Computed values

orthorhombic Al₃Zr₂ in Cmcm by r²SCAN → atomic volume 18.7 A^3/atom
orthorhombic Sn₂Co₄LuLa₃ in Amm2, at 1.5 gigapascals by BEEF-vdW → net magnetization 0.20 Bohr magnetons per atom
monoclinic C₂ZnN₂Se₂ in C2/m, at 0.5 gigapascals by HSE06+D3 → computed electronic band gap 2.25 eV
rhombohedral SnSc₂CdO₆ in R3, keeping the MgSc₂SnO₆ lattice by QSGW → computed electronic band gap 5.77 eV
monoclinic HgCu₂SiSeS₂Te in Cm by PBEsol+D3 → computed direct gap Eg,dir 0.361 eV
Ti4CoCu3 in I4mm, -1.6% biaxial strain in the (001) plane by r²SCAN → strain along the (001) plane normal 2.353 %
CS14 in R-3m, at 8 GPa by GW (G0W0@PBE) → computed direct gap Eg,dir 3.298 eV
trigonal CoHgCsH₆ in P312, at 3 gigapascals by DD-RSH-CAM → computed electronic band gap 3.91 eV
cubic C₄H₆AuF₆N₂P in Pa3̄, -1% uniaxial deformation along [110] by rVV10 → me* 1.76 m_0
Ba3FeSn2O9 in P-3m1, at 5 GPa by GGA-PBEsol → DOS within ~0.4 eV of EF 0.155 states/eV per atom, spin polarization ratio near the Fermi energy 17.27 %, maximum site-projected spin moment 3.011 μB
trigonal Al₄Ga₂N₃As₃ in P3m1 by r²SCAN → atomic volume 16.2 A^3/atom
tetragonal MgAu₃ in I4/mmm, +2% uniaxial deformation along [001] by MACE-MPA-0 (machine-learned potential) → atomic volume 17.9 A^3/atom [experiment: unstrained MgAu3 (Cmcm): volume = 16.92 Å³/atom (diffraction)]
full-Heusler Co₂FeGe, biaxial ε∥ = -1%, (001) plane by mBEEF → computed electronic band gap 0.00 eV
orthorhombic HgCu₂SiS₂Se₂ in Fmm2 by r²SCAN → ΔEf -0.42 eV/atom
VB in Pnma by GGA-PBEsol → atomic volume 8.9 A^3/atom [experiment: VB (Cmcm): volume = 9.16 Å³/atom (295 K, diffraction)]
Sc4S2SeTe3 in Imm2 by GGA-PBEsol → atomic volume 23.0 A^3/atom
ScNb2Al4 in I4/mmm by PET-OMat-S (machine-learned potential) → minimum optical phonon frequency ω_min at the Γ point (imaginary modes negative) 129.5 cm^-1
orthorhombic ZnCd₂SSe₂ in Cmc2₁, +1.2% uniaxial deformation along [100] by GGA-PBEsol → hole effective mass (harmonic mean over directions) 0.236 m_0, ΔE vs. the undeformed cell 0.534 meV atom⁻¹, applied uniaxial stress (σ > 0 for tension) 0.653 GPa
1T-tantalum ditelluride in P3̄m1 by r2SCAN+rVV10 → ΔEf -0.38 eV/atom
β-MgMoO4 in C2/m, +1.5% uniaxial strain along [100] by r²SCAN (remark: doubtful) → hole effective mass (harmonic mean over directions) 2.922 m_0
hexagonal MnHf₃Sc₃TeSe in P6̄, FM spin arrangement by r²SCAN (remark: doubtful: it includes the strain energy of another functional's geometry) → ΔEf -0.64 eV/atom
tetragonal tungsten(VI) oxide in P4/ncc, -0.75% uniaxial deformation along [001] by HSE → strong-absorption onset (α = 10 μm⁻¹) 2.982 eV, refractive index at a wavelength of 589 nm 2.738, refractive index at a wavelength of 193 nm 1.734, k (193 nm) 1.927 [experiment: unstrained WO3 (P21/c): refractive index = 2.5 (single crystal, 298 K, mean of principal indices, modified Chaulnes method)]
In2B2NAs3 in Amm2, at 9 GPa by HSE → DOS within ~0.2 eV of EF 0.244 states/eV per atom
tetragonal AlRh₆Zr in P4/mmm, biaxial ε∥ = -2%, (001) plane by r²SCAN (remark: doubtful) → ΔE vs. the undeformed cell 11.10 meV atom⁻¹
orthorhombic Al₂InScN₄ in Cmmm, at 1.5 gigapascals by GGA-PBEsol → atomic volume 10.3 A^3/atom
wurtzite gallium antimonide in P6₃mc by r²SCAN → atomic volume 28.8 A^3/atom
LiICl2 in P63/mmc, at 0.5 GPa by rSCAN → computed direct gap Eg,dir 0.899 eV
Ti5Co4Al in P4/mmm by AM05 (remark: doubtful: it includes the strain energy of another functional's geometry) → ΔEf -0.37 eV/atom
rhombohedral Pb₃SeO₆ in R3̄ by HSE → computed electronic band gap 2.91 eV
monoclinic SnSiO₄ in Cc, shear strain of +1.5% between the [001] and [010] directions by PET-MAD-S 1.6 (machine-learned potential) → ΔE vs. the undeformed cell 0.317 meV atom⁻¹, shearing stress 0.353 GPa
monoclinic Co₂Cr in Cm, at 12 gigapascals by PBEsol+DMFT → max. long-lived d moment (PM state) 0.271 μB, max. instantaneous d moment 2.000 μB, quasiparticle mass enhancement 1/Z 1.474
tetragonal MnPbBaO₄ in I4mm by r²SCAN → atomic volume 14.1 A^3/atom